Task: estimate the GGA-PBEsol result for NbWCo₆ [P6̄m2] (FM ordering) (remark: doubtful: the smearing may have much effect on the result).
Answer: density of states within about 0.2 eV of the Fermi energy 1.024 states/eV per atom and largest single-site spin moment (m_max) 0.001 μ_B

Q: What does SevenNet-l3i5 (machine-learned potential) give for Pt₂Pd₂GeSi₃ [Pm] (uniaxial strain ε = -1.5% along [010])?
A: The energy difference ΔE with respect to the unstrained lattice is 0.613 meV per atom and the uniaxial stress (tension positive) is -0.821 GPa.

Task: estimate the PET-OMat-S (machine-learned potential) result for NbReTe₄ [P6̄m2] (remark: doubtful: it includes the strain energy of another functional's geometry).
Answer: formation energy from the elements -0.1 eV/atom

Q: What does MACE-MPA-0 (machine-learned potential) give for Hf2Si6C7Ge [P3m1]?
A: The formation energy from the elements is -0.1 eV/atom.

Task: estimate the revPBE result for TaNb [P4/nmm] (P4/nmm order with 50% unlike pairs).
Answer: density of states within about 0.4 eV of the Fermi energy 1.348 states/eV per atom

Task: estimate the optB88-vdW result for WMo₃Se₈ [Pmm2] (-0.75% isotropic strain within the (010) plane) (remark: doubtful).
Answer: electron effective mass 0.86 m0

Q: What does GGA-PBEsol give for PbFCl-type BaFBr (+2.4% [110] uniaxial strain, lateral dimensions fixed)?
A: The wavenumber of the lowest-lying optical phonon at the Brillouin zone centre (negative if imaginary) is 71.28 cm^-1, the orientationally averaged electronic relative permittivity εr,∞ is 3.334 and the n∞ (orientational average) is 1.826.
Experiment gives unstrained BaFBr (P4/nmm) a refractive index of 1.724 (powder, at 589 nm, along c, grain immersion in white light).

Task: estimate the GGA-PBE result for KSrFe₄As₄ [C2/m].
Answer: formation energy from the elements -0.3 eV/atom

Q: What does GGA-PBEsol give for MgZn₃O₄ [Amm2] (uniaxial strain ε = -1.6% along [010])?
A: The cell volume per atom is 12 Å³ per atom.

Q: What does PBE+U give for Eu3Al2As4 [C2/c]?
A: The unit-cell edge length a is 13.52 Å, the lattice parameter b is 10.47 Å, the length of lattice vector c is 6.817 Å and the interaxial angle β in the conventional cell is 90.10 degrees.

Task: estimate the PET-MAD-S 1.6 (machine-learned potential) result for delta-WN [P-6m2].
Answer: cell volume per atom 10 Å³ per atom
When it is measured, the volume is 10.23 Å³/atom (diffraction).

Q: What does GGA-PBE give for Ga₄AlSb₅ [I4̄]?
A: The direction-averaged hole mass mh (harmonic mean) is 0.059 m0.

Q: What does LDA (VWN) give for an atomically thin sheet of ZrSSe (with the lattice vectors of PtSSe)?
A: The calculated minimum vertical band gap is 1.107 eV.

Task: estimate the EAM (force field) result for B2 MgAg [Pm-3m] (-1.5% biaxial strain in the (111) plane) (remark: without LO-TO splitting).
Answer: highest phonon wavenumber at q = 0 (without LO–TO splitting) 255 cm^-1

Q: What does PBEsol0 give for In₃ScN₄ [P3m1]?
A: The calculated minimum vertical band gap is 2.152 eV.

Q: What does PET-MAD-S 1.6 (machine-learned potential) give for Li2TiO3 [C2/c]?
A: The cell volume per atom is 9 Å³ per atom.

Task: estimate the MS2 result for LaLuO3 [R-3c].
Answer: wavenumber of the lowest-lying optical phonon at the Brillouin zone centre (negative if imaginary) -112.8 cm^-1

Q: What does GFN1-xTB (tight binding) give for Al₆P₅As [C222]?
A: The bulk modulus B0 is 69 GPa.

Task: estimate the DFT-LDA result for an atomically thin sheet of Zr₂N₂ClBr (remark: doubtful).
Answer: EA 4.6 eV

Task: estimate the PET-OMat-S (machine-learned potential) result for Hf₃P₂S₃ [P6̄2m].
Answer: formation energy from the elements -1.1 eV/atom

Q: What does PBE+U give for Li₂ZnOSe [P4/mmm]?
A: The cell volume per atom is 13 Å³ per atom.

Q: What does PET-MAD-S 1.6 (machine-learned potential) give for SrSnO₃ [Imma] (pressurized to 2.5 GPa)?
A: The cell volume per atom is 13 Å³ per atom.
Measurements on SrSnO3 (Pnma) at ambient pressure find a volume of 13.07 Å³/atom (diffraction).

Q: What does r²SCAN give for GeSi2O6 [C222] (+0.5% uniaxial strain along [100])?
A: The electron effective mass is 0.53 m0.

Q: What does GGA-PBE give for HfTiO₄ [Pnc2] (+2.4% isotropic strain within the (001) plane)?
A: The calculated energy gap is 2.9 eV.
Experimentally, HfTiO4 (orthorhombic, Pbcn) has an optical gap of 3.42 eV (film, annealed, indirect allowed transition, XPS Hf:Ti 0.38:0.62, optical absorption).